Simulation summary

rhombohedral KPtSb$_{2}$ [R3m] was studied in r2SCAN+rVV10, where its E$_{form}$ equals -0.5 eV per atom. Tb$_{2}$Hf$_{2}$O$_{7}$ pyrochlore was studied in r2SCAN, where its E$_{form}$ equals -3.9 eV per atom. Within r2SCAN+rVV10, NiAs-type manganese antimonide [P6$_{3}$/mmc] is found to have an E$_{form}$ of -0.2 eV per atom. Experimentally, it has a formation enthalpy of -50 kJ/mol (298 K, thermochemical tables). monoclinic Pd$_{4}$Cu$_{5}$Al [C2/m] (no spin) was studied in r2SCAN+rVV10, where its E$_{form}$ equals -0.3 eV per atom. tetragonal CaBe$_{2}$N$_{2}$ [I4/mcm] was studied in r2SCAN+rVV10, where its E$_{form}$ equals -1.3 eV per atom. Within r2SCAN+rVV10, cubic perovskite caesium calcium bromide is found to have an E$_{form}$ of -2.3 eV per atom. double perovskite Mn$_{2}$CrSbO$_{6}$ was studied in r2SCAN+U+rVV10, where its E$_{form}$ equals -2.0 eV per atom. Within r2SCAN, monoclinic Ag$_{2}$SnTe$_{3}$ [Cc] is found to have an E$_{form}$ of -0.2 eV per atom. Within r2SCAN+rVV10, Ba2BiInS5 [Cmc21] is found to have an E$_{form}$ of -1.5 eV per atom. Within r2SCAN, trigonal Cu$_{3}$ScO$_{6}$ [P-3m1] is found to have an E$_{form}$ of -1.3 eV per atom. Within r2SCAN+rVV10, hexagonal Sc$_{2}$TlP [P6$_{3}$/mmc] is found to have an E$_{form}$ of -1.0 eV per atom. Within HSEsol, tetragonal CsNaTe [P4/nmm] is found to have an E$_{form}$ of -1.2 eV per atom. rhombohedral Sc$_{2}$Ni$_{3}$Ir [R-3m] was studied in r2SCAN, where its E$_{form}$ equals -0.6 eV per atom. hexagonal SmCuPb [P6$_{3}$mc] was studied in r2SCAN, where its E$_{form}$ equals -0.5 eV per atom. Within r2SCAN, MnP-type PdGe [Pnma] is found to have an E$_{form}$ of -0.4 eV per atom. Within r2SCAN, Ag17In9 [Cm] is found to have an E$_{form}$ of 0.0 eV per atom. Within HSE06, Cd2Ge2AsP3 [C2] is found to have an E$_{form}$ of -0.2 eV per atom. antifluorite dicalcium stannide was studied in r2SCAN, where its E$_{form}$ equals -0.8 eV per atom. Within r2SCAN, defect chalcopyrite mercury gallium telluride is found to have an E$_{form}$ of -0.4 eV per atom. monoclinic MgNiSi$_{2}$O$_{6}$ [C2/c] was studied in r2SCAN+U, where its E$_{form}$ equals -2.8 eV per atom. Within r2SCAN, monoclinic CdIn$_{4}$As$_{4}$Se [Cm] is found to have an E$_{form}$ of -0.4 eV per atom. Within r2SCAN, orthorhombic Mg$_{2}$CrGa$_{3}$ [Cmcm] is found to have an E$_{form}$ of -0.2 eV per atom. tetragonal Cd$_{5}$OS$_{4}$ [I-4] was studied in HSE06, where its E$_{form}$ equals -0.8 eV per atom. Within r2SCAN+rVV10, K2AgBiCl6 [Fm-3m] is found to have an E$_{form}$ of -1.5 eV per atom.